DFT results

lithium copper bromide (Li4CuBr5) (space group R3m), -1% strain applied along the [11-20] axis by hybrid DFT (HSE06) => calculated smallest valence-to-conduction band gap at the same k-point 3.359 eV, energy difference ΔE with respect to the unstrained lattice -0.132 meV per atom, uniaxial normal stress (compression negative) -0.214 GPa
LiGaC4N4 (space group P-43m) by DFT (r2SCAN) => calculated smallest valence-to-conduction band gap at the same k-point 6.877 eV
AsB7N3P3 (space group Imm2) by DFT (r2SCAN) => calculated smallest valence-to-conduction band gap at the same k-point 0.555 eV
sodium copper indium selenide (NaCuIn2Se4) (space group I-42m) by HSEsol => calculated smallest valence-to-conduction band gap at the same k-point 0.966 eV
potassium ytterbium bromide (KYbBr3) (space group Pm-3m), biaxial ε∥ = +1.5%, (111) plane by r²SCAN+SOC (remark: 4f levels left out) => calculated smallest valence-to-conduction band gap at the same k-point 4.651 eV
weberite-type La3NbO7 (space group Pnma) by DFT (r2SCAN) => calculated smallest valence-to-conduction band gap at the same k-point 3.465 eV
wurtzstannite copper cadmium germanium sulfide, +1.6% strain applied along the [001] axis by sX-LDA => calculated smallest valence-to-conduction band gap at the same k-point 1.774 eV; vs observed: unstrained Cu2CdGeS4 (orthorhombic, Pmn21): band gap 2.05 eV
Na2SnTe3 (space group Cmc21) by hybrid DFT (HSE06) => calculated smallest valence-to-conduction band gap at the same k-point 1.777 eV
beta-trilithium tantalate (space group C2/c) by hybrid DFT (HSE06) => calculated smallest valence-to-conduction band gap at the same k-point 6.322 eV; vs observed: smallest direct gap 4.85 eV (diffuse reflectance)
barium cadmium titanium selenide (BaCdTiSe4) (space group P2_1/m), biaxial ε∥ = +2%, (100) plane by hybrid DFT (HSE06) => calculated smallest valence-to-conduction band gap at the same k-point 2.562 eV
tin indium bismuth telluride (SnInBiTe4), 2D form, +3% uniaxial strain along the shortest lattice vector by HSEsol => calculated smallest valence-to-conduction band gap at the same k-point 1.327 eV, energy difference ΔE with respect to the unstrained lattice -2.197 meV per atom, in-plane uniaxial stress (+ tensile, − compressive) 0.909 N/m
NbVRu3Si2 (space group R3m), +3% biaxial strain in the (0001) plane, other dimensions held by MS-PBEl => calculated smallest valence-to-conduction band gap at the same k-point 0.772 eV
AlHgScSe2Te2 (space group C2) by SCAN => calculated smallest valence-to-conduction band gap at the same k-point 1.420 eV
Cd6S5Se (space group C222) by r²SCANh => calculated smallest valence-to-conduction band gap at the same k-point 1.985 eV
magnesium zinc selenide (MgZn5Se6) (space group P-62m) by hybrid DFT (HSE06) => calculated smallest valence-to-conduction band gap at the same k-point 1.204 eV
C20H20S2 (space group P-1) by r²SCAN0 => calculated smallest valence-to-conduction band gap at the same k-point 4.315 eV